Q: What does GFN1-xTB (tight binding) give for Ge7Si (P3m1)?
A: The volume is 24 Å³ per atom.

Task: estimate the DFT (PBEsol) result for carborundum (SiC) (P6_3/mmc).
Answer: volume 8 Å³ per atom
Experiment gives SiC (R3m) a volume of 10.36 Å³/atom (diffraction).